r2SCAN+D4 gives B3 AlP (+2.4% uniaxial deformation along [001], cell otherwise fixed) a hole conductivity effective mass (directional harmonic mean) of 0.363 mₑ, a total energy per atom referenced to zero strain of 5.007 meV atom⁻¹ and an axial stress under uniaxial loading (tensile positive) of 3.295 GPa.
AM05 gives ordered Ga0.25Al0.75N (I-42m) (ε_biax = -4.5% in the (100) plane) (remark: doubtful) a hole conductivity effective mass (directional harmonic mean) of 0.916 mₑ.
DFT-PBEsol predicts that ordered In0.5Al0.5P (P3m1) (ε_biax = -4.5% in the (0001) plane) has a hole conductivity effective mass (directional harmonic mean) of 0.291 mₑ, a Hill-averaged shear modulus GH of 36.50 GPa, a Young's modulus (Voigt–Reuss–Hill average) of 97.29 GPa, a second-order elastic constant C11 of 151.4 GPa and a second-order elastic constant C12 of 75.12 GPa.
DFT-PBEsol gives In2GaP2As (I-4m2) a hole conductivity effective mass (directional harmonic mean) of 0.081 mₑ.
DFT-PBEsol predicts that Mg2PI (R-3m) has a hole conductivity effective mass (directional harmonic mean) of 0.364 mₑ, a Hill-averaged shear modulus GH of 26.59 GPa, a Young's modulus (Voigt–Reuss–Hill average) of 67.34 GPa, a second-order elastic constant C11 of 108.6 GPa and a second-order elastic constant C12 of 28.54 GPa.
GFN1-xTB (tight binding) gives cubic BP (at 3 gigapascals) a hole conductivity effective mass (directional harmonic mean) of 0.240 mₑ.
DFT (LDA) predicts that Al3PAs2 (P3m1) (+2% biaxial strain parallel to (10-10), zero out-of-plane strain) has a hole conductivity effective mass (directional harmonic mean) of 0.252 mₑ.
DFT-PBEsol predicts that HfSnS4 (I-4) has a hole conductivity effective mass (directional harmonic mean) of 0.985 mₑ, a Hill-averaged shear modulus GH of 6.78 GPa, a Young's modulus (Voigt–Reuss–Hill average) of 16.92 GPa, a second-order elastic constant C11 of 17.32 GPa and a second-order elastic constant C12 of 2.58 GPa.
DFT-r2SCAN gives HfSiC2 (R3m) (ε_biax = +2.4% in the (0001) plane) (remark: doubtful) a hole conductivity effective mass (directional harmonic mean) of 1.071 mₑ.
DFT-PBEsol predicts that ordered Ga0.5In0.5P (P-4m2) has a hole conductivity effective mass (directional harmonic mean) of 0.165 mₑ.
GLLB-SC predicts that NaCl-type SrTe (ε_biax = +0.8% in the (001) plane) has a hole conductivity effective mass (directional harmonic mean) of 0.419 mₑ.
GLLB-SC gives HgBe2S3 (P3m1) a hole conductivity effective mass (directional harmonic mean) of 0.655 mₑ.
DFT-PBEsol predicts that tetragonal CsAuCl3 perovskite has a hole conductivity effective mass (directional harmonic mean) of 0.197 mₑ, a Hill-averaged shear modulus GH of 7.12 GPa, a Young's modulus (Voigt–Reuss–Hill average) of 18.71 GPa, a second-order elastic constant C11 of 29.83 GPa, a second-order elastic constant C12 of 18.58 GPa and a second-order elastic constant C13 of 4.98 GPa.
DFT (LDA) predicts that ordered Cs0.5K0.5H (P4/mmm) has a hole conductivity effective mass (directional harmonic mean) of 0.557 mₑ.
DFT-r2SCAN gives LiPN2 (I-42d) (at 5 GPa) a hole conductivity effective mass (directional harmonic mean) of 1.222 mₑ.
DFT-r2SCAN predicts that wurtzite ZnS (P63mc) has a hole conductivity effective mass (directional harmonic mean) of 0.479 mₑ. Experiment gives ZnS (P63mc) a hole mass of 0.49 m_e (in the basal plane, top).
DFT-r2SCAN gives zincblende ZnO (at 3 gigapascals) a hole conductivity effective mass (directional harmonic mean) of 0.508 mₑ. In experiments on ZnO (P63mc) at ambient pressure, the hole mass is 0.59 m_e (overall value).
PW91 gives perovskite KMgF3 (Pm-3m) (remark: doubtful) a hole conductivity effective mass (directional harmonic mean) of 2.628 mₑ.
DFT-PBE predicts that ordered Ga0.5Al0.5N (R3m) has a hole conductivity effective mass (directional harmonic mean) of 0.506 mₑ.
DFT (LDA) predicts that CaO ([111] axis strained uniaxially by -0.8%) has a hole conductivity effective mass (directional harmonic mean) of 0.814 mₑ.
DFT-PBEsol gives BaPbMo2O8 (I-4) a hole conductivity effective mass (directional harmonic mean) of 2.469 mₑ, a Hill-averaged shear modulus GH of 22.83 GPa, a Young's modulus (Voigt–Reuss–Hill average) of 61.69 GPa, a maximum zone-centre vibrational frequency of the computational cell of 878.9 cm-1, a mixing energy relative to BaMoO4 and PbMoO4 in the I41/a structure of 5.132 meV atom⁻¹ and a Poisson's ratio (Hill) of 0.351.
mBJ predicts that ZnSiN2 (P3m1) (+2% biaxial strain in the (0001) plane) has a hole conductivity effective mass (directional harmonic mean) of 0.825 mₑ.
DFT (LDA) predicts that sinoite (Si2N2O) (at 8 gigapascals) has a hole conductivity effective mass (directional harmonic mean) of 1.456 mₑ.
DFT-PBEsol gives MgCN2 (R-3m) (+2.4% biaxial strain parallel to (0001), zero out-of-plane strain) a hole conductivity effective mass (directional harmonic mean) of 1.222 mₑ, a total energy per atom referenced to zero strain of 6.593 meV atom⁻¹ and a mean in-plane stress σ∥ (positive = tensile) of 4.141 GPa.